First-principles data

Formula  Space group  Case  experimental value  Functional  Remark  Result
monoclinic ruthenium tetroxide (RuO4)  C2/c  biaxial ε_∥ = -2%, (100) plane  unstrained RuO4 (monoclinic, C2/c): density = 3.29 g/cm³ (relative density)  r2SCAN+D3(BJ)  -  lattice constant a 9.195 Å; cell length b 4.221 Å; lattice parameter c 8.105 Å; crystallographic density D_x 3.878 g cm⁻³; average nearest-neighbour interatomic distance 1.688 Å; minimum first-shell distance around Ru 1.688 Å
ScAlBr6  Fm-3m  -  -  DFT (PBEsol)  -  electron effective mass 0.49 m₀
orthorhombic SnGe3Se4  Pmmm  -  -  DFT (PBEsol)  -  calculated E_gap 0.00 eV
tetragonal FePt4Pd  P4/mmm  UUD spin structure  -  DFT-LDA  -  density of electronic states g(E) within roughly 0.4 eV on either side of the Fermi level 1.356 states/eV per atom; spin polarization near the Fermi level 3.12 %; largest single-site spin moment (m_max) 2.666 Bohr magnetons; energy relative to the FM-initialized state 76.02 meV per Fe atom
trigonal V2W2S7Te  P3m1  in the Nb2W2S7Te lattice  -  revTPSS  -  density of electronic states g(E) within roughly 0.4 eV on either side of the Fermi level 0.262 states/eV per atom; spin polarization near the Fermi level -31.11 %; largest single-site spin moment (m_max) 0.849 Bohr magnetons
MoCr4Zn  F-43m  -  -  optPBE-vdW  -  density of electronic states g(E) within roughly 0.2 eV on either side of the Fermi level 0.465 states/eV per atom
trigonal W2RuCo2Si4  P3m1  -  -  HSE06 hybrid DFT  -  V/N 14.2 Å3/atom
MgTaCo4Ga2  P4/mmm  -  -  SevenNet-0 (machine-learned potential)  -  V/N 12.8 Å3/atom
monoclinic Ag4SiGeS6  Cm  -  -  r2SCAN meta-GGA  -  lattice constant a 7.034 Å; cell length b 11.67 Å; lattice parameter c 6.365 Å; crystallographic density D_x 4.605 g cm⁻³; average nearest-neighbour interatomic distance 2.269 Å; lattice angle β of the conventional cell 91.02 deg
tetragonal UMn2Ge2  I4/mmm  biaxially strained by +3.6% in the (001) plane, cell otherwise fixed  -  DFT (PBEsol)  -  density of electronic states g(E) within roughly 0.2 eV on either side of the Fermi level 1.840 states/eV per atom; spin polarization near the Fermi level 70.24 %; largest single-site spin moment (m_max) 1.893 Bohr magnetons; total energy per atom referenced to zero strain 41.11 meV/atom; mean in-plane stress σ_∥ (positive = tensile) 10.56 GPa
MgCd2Zn2O5  I-4m2  -1.6% biaxial strain in the (001) plane  -  HSE06 hybrid DFT  -  threshold energy for strong absorption (10 per micrometer) 2.832 eV; reflectance (589 nm) 15.98 %; refractive index at 589 nm 2.313; extinction coefficient at 589 nm 0.193; refractive index at 193 nm 1.888; extinction coefficient at 193 nm 0.398
LaFeIrAsP  C222  -  -  r2SCAN meta-GGA  -  crystallographic density D_x 9.162 g cm⁻³; average nearest-neighbour interatomic distance 2.482 Å; lattice constant a 5.563 Å; cell length b 11.51 Å; lattice parameter c 5.579 Å; average distance from the Fe site to its 4 nearest neighbors 2.332 Å
orthorhombic Li2PbPH  Cmcm  -  -  DFT-LDA  -  calculated E_gap 0.00 eV
monoclinic K2Ge2H4ICl  Pm  -  -  DD-PBE0  -  calculated E_gap 3.96 eV
Hf2Sn3S4Se6  P3m1  +1.5% biaxial strain in the (0001) plane, other dimensions held  -  DFT-LDA  -  direction-averaged hole mass m_h (harmonic mean) 0.272 m₀
MgIn2SnN4  Pmm2  -  -  optB88-vdW  -  density of electronic states g(E) within roughly 0.2 eV on either side of the Fermi level 0.031 states/eV per atom
orthorhombic Ta11Cr  Cmmm  under 12 GPa  -  DFT (PBEsol)  -  density of electronic states g(E) within roughly 0.4 eV on either side of the Fermi level 1.188 states/eV per atom
WSSe  P3m1  -  -  HSE06+D3  -  lattice constant a 3.204 Å; lattice parameter c 19.34 Å; crystallographic density D_x 8.541 g cm⁻³; average nearest-neighbour interatomic distance 2.447 Å; minimum first-shell distance around S 2.397 Å; d_max from S to its first coordination shell 2.404 Å
Ne  Fm-3m  -  Ne (solid, Fm-3m): bulk modulus = 1.097 GPa (4 K, isothermal, diamond-anvil XRD)  rVV10  -  bulk modulus K 4 GPa
ScTe4  P4/mcc  -  -  HSE06 hybrid DFT  doubtful  density of electronic states g(E) within roughly 0.2 eV on either side of the Fermi level 0.277 states/eV per atom
fcc molybdenum  -  -  Mo (Im-3m): volume = 15.59 Å³/atom (diffraction)  r2SCAN meta-GGA  -  V/N 15.9 Å3/atom
Ga7AlS8  P3m1  +2% biaxial strain in the (0001) plane, other dimensions held  -  r2SCAN+D3(BJ)  -  electron effective mass 0.63 m₀
monoclinic Cr3Hf2Ta3C8  P2/m  uniaxial ε_[001] = +4.5%, ε_⊥ = 0  -  DFT (PBEsol)  doubtful  density of electronic states g(E) within roughly 0.4 eV on either side of the Fermi level 0.504 states/eV per atom; spin polarization near the Fermi level 33.71 %; total energy per atom referenced to zero strain 32.17 meV/atom
monoclinic Mg4HgPbSe4Te2  Cm  -  -  DFT (PBEsol)  -  direction-averaged hole mass m_h (harmonic mean) 0.938 m₀
Ag2CuIn2  I4mm  -  -  vdW-DF-C09  -  density of electronic states g(E) within roughly 0.2 eV on either side of the Fermi level 0.281 states/eV per atom
FePt4AgGa2  P4/mmm  -  -  MACE-MPA-0 (machine-learned potential)  not the ground state  Voigt–Reuss–Hill shear modulus 42.91 GPa; VRH-averaged elastic modulus E 118.7 GPa; C11 201.5 GPa; C12 156.7 GPa; C13 145.5 GPa; C33 217.0 GPa
hexagonal barium ruthenate (BaRuO3)  P63mc  biaxial ε_∥ = -3%, (10-10) plane  -  r2SCAN meta-GGA  -  lattice parameter c 4.923 Å; crystallographic density D_x 6.819 g cm⁻³; average nearest-neighbour interatomic distance 2.150 Å; minimum first-shell distance around O 1.984 Å; d_max from O to its first coordination shell 2.004 Å; ε_zz (z normal to the (10-10) plane) 1.901 %
rhombohedral BaCoZnAl  R3m  -  -  HSE06 hybrid DFT  -  density of electronic states g(E) within roughly 0.2 eV on either side of the Fermi level 0.612 states/eV per atom; average Fermi velocity 4.756 10⁵ m/s
cubic CdIn7  Fm-3m  -  -  DFT (PBEsol)  -  E_form 0.01 eV per atom
monoclinic MnPt2Co3  C2/m  uniaxial ε_[010] = +1.5%, ε_⊥ = 0  -  HSE06 hybrid DFT  doubtful: the cell isn't fully relaxed  net magnetic moment μ 1.87 Bohr magnetons per atom
Co2Cu7  P-31m  -  -  r2SCAN+rVV10  -  E_form 0.08 eV per atom
rhombohedral thallium antimony telluride (TlSbTe2)  R-3m  under 1.5 GPa  -  r2SCAN meta-GGA  -  (V − V_0)/V_0 -4.102 %